DFT results

- orthorhombic perovskite YGaO3: HSE06 calculated band gap 5.8 eV
- CsPrSe2 in R-3m: HSE06 (remark: 4f levels left out) calculated band gap 2.6 eV
- RbDyO2 in R-3m: HSE06 (remark: 4f levels left out) calculated band gap 5.1 eV
- LuGa32Al15O72 in P3: HSE06 calculated band gap 5.5 eV
- Tl3VSe4 in I-43m: HSE06 calculated band gap 2.3 eV
- La3MgAlS7 in P6_3: HSEsol calculated band gap 3.1 eV
- terbium scandate (TbScO3) in Pnma: r²SCAN (remark: 4f levels left out) calculated band gap 5.1 eV [experiment: TbScO3 (Pnma): optical gap 5.61 eV (extrapolated as a direct edge, at an unstated temperature, by spectroscopic ellipsometry, on a film)]
- Rb2CuF5 in Pnma: r²SCAN calculated band gap 1.8 eV
- CuMg7In8F40 in P-1: HSE06 calculated band gap 4.8 eV
- Al27P26N in F-43m, start: r²SCAN: GW (G0W0@r2SCAN) calculated band gap 2.6 eV
- CoIn11Mo12O48 in Cm: r2SCAN+U calculated band gap 1.5 eV
- Ca(SH)Br in P6_3mc: HSE06 calculated band gap 5.3 eV